With r2SCAN+SOC, we obtain for ZrPdAg [P63/mmc] a calculated Eg of 0.00 eV.
Calculations on the (010) surface of Ga2Al2AsSb3 [Cm] (8.5 Å film) with DFT-PBEsol yield a specific surface energy of 0.60 J m-2.
With DFT-HSE06, we obtain for a calcium atom occupying a potassium lattice site in KIn2ClBr2 [I4/mmm] (1 in 5) a calculated largest Eg near the Fermi energy of 2.362 eV and a calculated E_gap (HOMO-LUMO) of 0.000 eV.
With DFT-r2SCAN, we obtain for an indium atom occupying a magnesium lattice site in Mg2MoPd9 [P4/mmm] (1 in 8) an energy of substitution of -0.10 eV.
Measurements on ScAlO3 (Pnma) find a volume of 9.30 Å³/atom (293 K, diffraction). With DFT-r2SCAN, we obtain for ScAlO3 [P21/m] a volume per atom of 11.8 Å^3/atom.
With DFT-HSE06, we obtain for the (100) Cu8Sb surface [I4/mmm] (7.8 Å film) (remark: doubtful: it includes the strain energy of another functional's geometry) a specific surface energy of 1.21 J m-2.
With PET-OMat-S (machine-learned potential), we obtain for Mn substituting for Nb in Nb2V3Al [P63/mmc] (1 in 12) an energy of substitution of 0.91 eV.
With HSEsol, we obtain for a phosphorus atom occupying a sulfur lattice site (next to 2 Hf and 1 Sb) in a sheet of HfSbS4 (1 in 24) a DOS within ~0.4 eV of EF of 0.176 states/eV per atom.
With SevenNet-0 (machine-learned potential), we obtain for Rh3BSn [P4/mbm] a modulus of rigidity (Hill average) of 35.03 GPa, a Young's modulus (Voigt–Reuss–Hill average) of 98.40 GPa, a stiffness matrix element C11 of 214.8 GPa, a stiffness matrix element C12 of 164.8 GPa, a stiffness matrix element C13 of 136.8 GPa and a stiffness matrix element C33 of 243.6 GPa.
Calculations on the (100) Sr2HfS4 surface [Pbam] (18.2 Å film) with DFT-PBEsol yield an electron affinity (EA) of 3.68 eV.
With vdW-DF2, we obtain for a silicon atom occupying an arsenic lattice site in AlAs [P42/mnm] (1 in 16) (remark: doubtful: it includes the strain energy of another functional's geometry) an energy of substitution of 1.79 eV.
Calculations on a neutral Au vacancy (site 3 of 4) in PdAu7Ag4 [P-1] (24-atom cell, from the pure elements) with DFT-HSE06 (remark: doubtful: it includes the strain energy of another functional's geometry) yield a ΔEf of 0.86 eV.